We ran GGA-PBEsol on MnCoPd3Ni3 (P-4m2) and found that its average volume per atom is 12 Å^3/atom.
We ran GGA-PBEsol on a 2D slab of ordered AlTe0.5Se0.5 (under an in-plane biaxial strain of +1%) and found that its conduction band minimum below the vacuum level is 3.8 eV.
When V3Hf2Ta3C8 (Pm) ((100) plane strained biaxially by +3%) is calculated with PET-OMAD-S (machine-learned potential), the average volume per atom is 11 Å^3/atom.
We ran SevenNet-0 (machine-learned potential) on Lu3InS4 (Pm-3m) and found that its Hill-averaged shear modulus G_H is 18.70 GPa, its Young's modulus (Voigt–Reuss–Hill average) is 52.01 GPa, its c11 is 166.3 GPa, its c12 is 35.51 GPa, its c44 is 5.14 GPa and its VRH Poisson's ratio is 0.391.
When ordered Mg0.75Zn0.25O (C2/m) is calculated with PET-OMat-S (machine-learned potential) (remark: without LO-TO splitting), the highest optical phonon frequency at Γ is 540 cm⁻¹.
When ordered NiGe0.5Si0.5 (Pmn21) (biaxially strained by +2% in the (010) plane, cell otherwise fixed) is calculated with GGA-PBE, the electronic density of states near the Fermi level (within about 0.2 eV) is 0.333 states/eV per atom, the strain energy is 9.620 meV/atom and the average in-plane stress (tensile positive) is 5.914 GPa.
We ran GGA-PBE on Al6P5As (Cm) and found that its average volume per atom is 22 Å^3/atom.
When PdAgCuSb (P3m1) is calculated with GGA-PBEsol, the average volume per atom is 17 Å^3/atom.
When CdZnTe2 (P3m1) (+1.5% biaxial strain in the (0001) plane) is calculated with GGA-PBE, the lowest q = 0 optical phonon frequency ν_opt (minus sign if imaginary) is 34.43 cm⁻¹.
We ran r²SCAN on BaFeO3 (Pm-3m) (cell parameters taken from SrFeO3) and found that its net spin moment is 0.8 μ_B/atom. As measured, unstrained BaFeO3 (cubic perovskite, Pm-3m) has a saturation moment per atom of 0.7 μB (powder, in a saturating field, magnetisation).
We ran optB88-vdW on HfMoN2 (P-3m1) (remark: doubtful) and found that its average v_F is 3.481 10⁵ m/s.
When a sheet of Hf2TiS6 is calculated with TPSS, the conduction band minimum below the vacuum level is 5.5 eV.
When ordered Na0.5Li0.5TaO3 (R32) is calculated with MACE-MPA-0 (machine-learned potential), the c44 is 80.19 GPa, the VRH Poisson's ratio is 0.246, the polycrystalline longitudinal sound velocity is 6.049 km/s, the v_t (polycrystal) is 3.510 km/s and the elastic Debye temperature θ_D is 511.8 K.
We ran GGA-PBE on CuO (P42/mmc) (-2.25% biaxial strain in the (001) plane) and found that its average volume per atom is 11 Å^3/atom. As measured, unstrained CuO (C2/c) has a volume of 10.13 Å³/atom (diffraction).
When Nb5MoN6 (P-6m2) (-3% biaxial strain in the (0001) plane) is calculated with LDA, the average volume per atom is 10 Å^3/atom.
When Ba2ScNbO6 (Pmm2) ((010) plane strained biaxially by -1.2%) is calculated with r²SCAN (remark: doubtful), the electron band mass is 0.85 m0.